When rubidium zinc fluoride (Rb2Zn2F7) (Cmmm, no. 65) is calculated with HSE06, the theoretical energy band gap is 0.0 eV.
We ran HSE06 on rubidium plutonium fluoride (Rb2Pu2F7) (Cmmm, no. 65) and found that its theoretical energy band gap is 0.0 eV.
When Mg3Ag4Zn (I4/mmm) is calculated with r2SCAN, the theoretical energy band gap is 0.0 eV.
We ran HSE06 on KO5TeV (P21/c, no. 14) and found that its theoretical energy band gap is 4.5 eV.
When ScZr2Co3 (P-3m1) is calculated with r2SCAN, the theoretical energy band gap is 0.0 eV.
When lithium niobium oxide (LiNb3O8) (P21/c, no. 14) is calculated with GW (G₀W₀@r²SCAN), the theoretical energy band gap is 4.8 eV. As measured, it has a band gap of 3.71 eV (powder, diffuse reflectance).
When the Ca-Sc-Ag compound CaSc5Ag6 (Immm, no. 71) is calculated with r2SCAN, the theoretical energy band gap is 0.0 eV.
When MoNiO9P2 (Pnma, no. 62) is calculated with HSE06, the theoretical energy band gap is 2.3 eV.
We ran r2SCAN on the Zr-Zn-Sn compound Zr6Zn5Sn (Immm, no. 71) and found that its theoretical energy band gap is 0.0 eV.
We ran HSE06 on calcium yttrium silver telluride (CaYAgTe3) (C2/m, no. 12) and found that its theoretical energy band gap is 1.0 eV.
When BrCsHg2S2 (Pmmn, no. 59) is calculated with r²SCAN+rVV10, the theoretical energy band gap is 2.9 eV.
We ran HSE06 on As2Sn3Te6 (R-3m, no. 166) and found that its theoretical energy band gap is 0.1 eV.
We ran HSE06 on magnesium ruthenium tin germanide (Mg2Ru2SnGe) (P4mm, no. 99) and found that its theoretical energy band gap is 0.0 eV.
When BaAg2SnTeS3 (P1) is calculated with HSE06, the theoretical energy band gap is 1.3 eV.
We ran HSE06 on barium lanthanum niobium oxide (Ba2LaNbO6) (R-3, no. 148) and found that its theoretical energy band gap is 4.7 eV.
When Rb3Bi2PuS6 (C2/m) is calculated with HSE06, the theoretical energy band gap is 2.7 eV.
When vanadium iron silicide (V2FeSi2) (C2/m, no. 12) is calculated with r2SCAN, the theoretical energy band gap is 0.0 eV.
We ran HSE06 on C20H20CoN2O8 (P-1, no. 2) and found that its theoretical energy band gap is 2.6 eV.
We ran HSE06 on barium zirconium molybdenum oxide (Ba3Zr2MoO9) (C2/m, no. 12) and found that its theoretical energy band gap is 1.2 eV.
We ran r²SCAN+U on BaFe4O12Sb2 (I4/m, no. 87) and found that its theoretical energy band gap is 2.6 eV.
When C13H18N8 (P-1) is calculated with HSE06, the theoretical energy band gap is 4.0 eV.
We ran r2SCAN on the La-Y-In compound La6YIn2 (C2/m, no. 12) and found that its theoretical energy band gap is 0.0 eV.
When MnTi4S8 (P-3m1) is calculated with r²SCAN+rVV10, the theoretical energy band gap is 0.0 eV.
When BaMg2In (Cmcm) is calculated with r2SCAN, the theoretical energy band gap is 0.0 eV.
We ran HSE06 on rubidium gold phosphide (Rb5AuP2) (P63/mmc, no. 194) and found that its theoretical energy band gap is 0.9 eV.
When CdS (P63mc) is calculated with HSE06, the theoretical energy band gap is 2.2 eV. In the lab, CdS (hexagonal) shows a band gap of 2.5 eV (direct, bulk).
When calcium cadmium oxide (CaCd3O4) (Cmmm, no. 65) is calculated with HSE06, the theoretical energy band gap is 1.6 eV.
When Yb2NiIrO6 (C2/m) is calculated with r²SCAN+U, the theoretical energy band gap is 0.0 eV.
We ran r2SCAN on Ti2FeNiIr2In2 (P-4m2) and found that its theoretical energy band gap is 0.0 eV.
When Cr(NH3)2HP2O7·3H2O (P-1, no. 2) is calculated with r²SCAN+U+rVV10, the theoretical energy band gap is 4.3 eV.
When the Ho-Cu-Pb compound HoCuPb (P63/mmc, no. 194) is calculated with HSE06 (remark: 4f levels left out), the theoretical energy band gap is 0.0 eV.
When cerium copper indium sulfide (CeCuInS3) (Cmcm, no. 63) is calculated with HSE06, the theoretical energy band gap is 1.0 eV.